DFT results

We ran r²SCAN+U on Mg2CrRuO6 (space group R3, #146) and found that its formation enthalpy is -2.2 eV/atom.

When LiMnTiO4 (space group C2/c, #15) is calculated with r²SCAN+U, the theoretical density is 3.89 g/cc and the decomposition energy ΔE_d (compound minus competing phases) is 25 meV atom⁻¹.

When Li4MnGaSb3 (space group Pmmn, #59) is calculated with r²SCAN+rVV10, the formation enthalpy is -0.5 eV/atom.

When ThSb2 (space group P4/nmm, #129) is calculated with r²SCAN+rVV10, the bulk modulus is 80 GPa.

We ran r²SCAN on HoIn3 (space group Pm-3m, #221) (remark: 4f moments left out) and found that its net magnetization is 0.0 μB/atom.

We ran HSE on KCu2IBr2 (space group P-4m2, #115) and found that its calculated direct band gap is 2.72 eV.

We ran r²SCAN on YAuSb (space group P63/mmc, #194) and found that its volume per atom is 25 A^3/atom.

When elpasolite Rb2NaCoF6 is calculated with PBEsol+U+V, the d character of the VBM (PBEsol+U+V) is 24 %, the mean Hubbard parameter U from linear-response calculations is 5.30 eV and the mean extended Hubbard parameter V for metal–ligand pairs (linear response) is 1.48 eV.

We ran r²SCAN+U on YFe(BO3)2 (space group P-31c, #163) and found that its largest site-resolved magnetic moment is 4.09 Bohr magnetons, its μ_0M_s is 0.00 T and its energetic preference for ferromagnetism over the lowest-lying alternative ordering is -4 meV per magnetic atom.

When CeZnPN (space group R-3m) is calculated with HSE, the calculated direct band gap is 1.27 eV.

When NbVOBr5 (space group P1, #1) is calculated with r²SCAN+rVV10, the largest site-resolved magnetic moment is 1.63 Bohr magnetons, the μ_0M_s is 0.16 T and the energetic preference for ferromagnetism over the lowest-lying alternative ordering is 3 meV per magnetic atom.

We ran r²SCAN on Sr2ErRuO6 (space group P21/c, #14) (remark: 4f moments left out) and found that its net magnetization is 0.0 μB/atom.

When ordered Mg2.5Cd0.5Bi2 (space group P-4m2, #115) is calculated with r²SCAN, the theoretical density is 5.61 g/cc, the decomposition energy ΔE_d (compound minus competing phases) is 16 meV atom⁻¹ and the E_coh is 2.13 eV/atom.

Experiment gives MnTiF6 (VF3 type, R-3c) a density of 3.09 g/cm³ (powder, X-ray density). We ran r²SCAN+U on MnTiF6 (space group R-3, #148) and found that its theoretical density is 3.23 g/cc and its decomposition energy ΔE_d (compound minus competing phases) is -68 meV atom⁻¹.

When AlHSe (space group P21/m, #11) is calculated with r²SCAN+rVV10, the calculated direct band gap is 2.79 eV.

We ran r²SCAN+rVV10 on Li2(OH)I (space group Pnma, #62) and found that its theoretical density is 2.82 g/cc, its decomposition energy ΔE_d (compound minus competing phases) is -3 meV atom⁻¹ and its E_coh is 3.54 eV/atom.

When MoMn (space group Pm-3m, #221) is calculated with GGA-PBE, the theoretical density is 9.30 g/cc, the decomposition energy ΔE_d (compound minus competing phases) is 194 meV atom⁻¹, the E_coh is 4.95 eV/atom and the DOS at the Fermi level is 1.34 per eV per atom.

We ran r²SCAN on TlPbBi2 (space group P-6m2) and found that its net magnetization is 0.0 μB/atom.

As measured, Fe4O3(AsO4)2 (P-1) has an ordered moment of 3.34 μB (for Fe, neutron powder diffraction). We ran r²SCAN+U on angelellite (Fe4O3(AsO4)2) and found that its largest site-resolved magnetic moment is 3.79 Bohr magnetons, its μ_0M_s is 0.00 T and its energetic preference for ferromagnetism over the lowest-lying alternative ordering is -213 meV per magnetic atom.

We ran r²SCAN on MnWN2 (space group Pbcm) and found that its calculated energy gap is 0.6 eV.

We ran HSE06+D3 on Cs2WO2F4 (space group Cm, #8) and found that its net magnetization is 0.0 μB/atom.

When MgMnNi4 (space group F-43m, #216) is calculated with r²SCAN, the volume per atom is 12 A^3/atom.

When Mn3Cr2O8 (space group R-3m, #166) is calculated with r²SCAN, the volume per atom is 11 A^3/atom.

We ran r²SCAN on Ga4Hf3O12 (space group R3, #146) and found that its formation enthalpy is -2.8 eV/atom.